- orthorhombic AlAgSTe (space group Pmm2): PET-OMat-S+D3(BJ) (machine-learned potential) V/N 23.1 Å3/atom
- tetragonal MoTiN$_{2}$ (space group P4/mmm): PBEsol+SOC (remark: doubtful) average DOS within approximately ±0.2 eV of the Fermi level 0.579 states/eV per atom
- Al3BN4 (space group P-43m), +3.6% biaxial strain in the (001) plane, other dimensions held: DFT-r2SCAN directionally averaged hole effective mass (harmonic mean) 0.757 m0, strain energy per atom 37.48 meV per atom, ⟨σ$_{∥}$⟩ (tension positive) 16.97 GPa
- hexagonal NaNbS$_{2}$ (space group P6$_{3}$/mmc): PET-OMat-S (machine-learned potential) K$_{0}$ 78 GPa
- wurtzite InAs (space group P63mc), +1% biaxial strain in the (0001) plane, other dimensions held: WC theoretical bandgap energy 0.00 eV; vs lab value: InAs (wurtzite, P63mc): band gap = 0.48 eV (nanostructure, 10 K, polarized photocurrent spectroscopy)
- hexagonal BiBr$_{3}$ (space group P6$_{3}$22): GLLB-SC theoretical bandgap energy 3.37 eV
- tetragonal Ba$_{2}$InAsO$_{6}$ (space group P4/mmm): DFT-PBEsol V/N 13.5 Å3/atom
- rhombohedral ordered AlAs$_{0.5}$P$_{0.5}$ (space group R$\bar{3}$m): DFT-PBE crystallographic density D$_{x}$ 3.800 g cm⁻³, mean nearest-neighbor separation 2.568 Å, cell parameter a 3.636 Å, c 18.31 Å, mean bond length between the As site and its 6 nearest neighbours 2.653 Å